First-principles data

We ran PET-OMat-S (machine-learned potential) on Hg2STe in R-3m and found that its atomic volume is 25.4 Å³/atom.

When Hf3ZrO8 in Pmm2 is calculated with MACE-MPA-0+D3(BJ) (machine-learned potential), the lowest optical phonon frequency at Γ (imaginary shown as negative) is 66.67 cm⁻¹.

When Lu2InN3 in Immm is calculated with DFT-PBE, the Debye temperature from elastic constants is 449.4 K.

When Be in P63/mmc ((0001) biaxial strain, ε = -0.8%) is calculated with DFT-PBEsol, the density of states N(E) averaged over approximately E_F ± 0.2 eV is 0.056 states/eV per atom, the strain-induced change in total energy is 1.180 meV/atom and the ⟨σ_∥⟩ (tension positive) is -2.951 GPa.

When IrCuAl2 in P4/mmm ((100) biaxial strain, ε = -3%) is calculated with DFT-PBE (remark: without LO-TO splitting), the highest Γ-point phonon frequency is 377 cm⁻¹.

We ran PET-OMat-S (machine-learned potential) on Ni3Ag2Cu7 in P-4m2 and found that its bulk modulus B_0 is 146 GPa.

We ran HSE03 on Ba2HfRuO6 in P4/mmm (+1.6% biaxial strain in the (001) plane) (remark: not the ground state) and found that its calculated band gap is 0.00 eV.

When TiSiO4 in F-43m (+1.5% biaxial strain in the (001) plane) is calculated with DFT-PBEsol, the calculated E_g^dir is 4.210 eV.

When PbAlS2F in P4/mmm (sheared by +2.25% between the [001] and [100] axes) is calculated with rSCAN, the strain-induced change in total energy is 1.540 meV/atom and the shearing stress is 1.262 GPa.

We ran DFT-PBE on zinc-blende GeC and found that its cell parameter a is 4.607 Å, its mass density is 5.749 g cm⁻³, its mean distance to the closest neighbouring atom is 1.995 Å, its shortest C–X distance (X in the first shell) is 1.995 Å and its longest C bond length in the first coordination shell is 1.995 Å.

When TlAlPAs in R3m is calculated with DFT-PBEsol, the lowest optical phonon frequency at Γ (imaginary shown as negative) is 47.82 cm⁻¹.

We ran DFT (r2SCAN) on Co3Fe in Pm-3m and found that its calculated band gap is 0.00 eV.

When NiCuAl2 in P4/mmm (+3% biaxial strain in the (001) plane) is calculated with DFT-PBE, the density of states N(E) averaged over approximately E_F ± 0.2 eV is 0.264 states/eV per atom, the avg. Fermi velocity v_F is 8.766 10⁵ m/s, the strain-induced change in total energy is 9.243 meV/atom and the ⟨σ_∥⟩ (tension positive) is 3.774 GPa.

We ran MACE-MPA-0 (machine-learned potential) on WMoCSi in P3m1 and found that its atomic volume is 12.5 Å³/atom.

We ran DFT-PBE on Zn4SnGeSi2N8 in P1 (-2% uniaxial strain along [100]) and found that its longest Sn bond length in the first coordination shell is 2.067 Å and its mean lateral strain ε_lat is 0.451 %.

When Na2YSe2F in Cmmm is calculated with DFT-PBEsol, the lowest optical phonon frequency at Γ (imaginary shown as negative) is 49.39 cm⁻¹.

When Hf3Ta3BC5 in Cm ((001) biaxial strain, ε = +1.6%) is calculated with DFT-PBEsol, the longest C bond length in the first coordination shell is 2.339 Å and the out-of-plane strain normal to (001) is -0.946 %.

When SnGeSi4O12 in C2 ((001) biaxial strain, ε = -1.6%) is calculated with DFT-PBEsol, the strain-induced change in total energy is 1.928 meV/atom and the ⟨σ_∥⟩ (tension positive) is -1.083 GPa.

When a two-dimensional structure of FePTe3 (uniaxial ΔL/L_0 = +4% along the in-plane direction orthogonal to a shortest lattice vector) is calculated with DFT (LDA), the strain-induced change in total energy is 11.71 meV/atom, the uniaxial stress (tension positive) is 2.386 N/m and the density of states N(E) averaged over approximately E_F ± 0.2 eV is 0.537 states/eV per atom.

When ZrSi2N4 in R3m is calculated with DFT-PBEsol (remark: doubtful), the directionally averaged hole effective mass (harmonic mean) is 1.099 mₑ.

We ran DFT-PBEsol on perovskite-type RbNbO3 in Amm2 (-3% biaxial strain in the (001) plane) and found that its ε_s is 23.8. As measured, unstrained RbNbO3 (Amm2) has a static permittivity of 76 (powder, 200 K, dielectric measurement).

We ran DFT-PBE on Hf3NbN4 in R-3m ((0001) biaxial strain, ε = -1%) (remark: doubtful) and found that its density of states N(E) averaged over approximately E_F ± 0.2 eV is 0.346 states/eV per atom.

When Cs2InScH6 in Fm-3m is calculated with DFT (r2SCAN) (remark: doubtful: it includes the strain energy of another functional's geometry), the formation energy from the elements is -0.21 eV atom⁻¹.

We ran DFT (LDA) on Mg2ZnPAs in P3m1 and found that its formation energy from the elements is -0.49 eV atom⁻¹.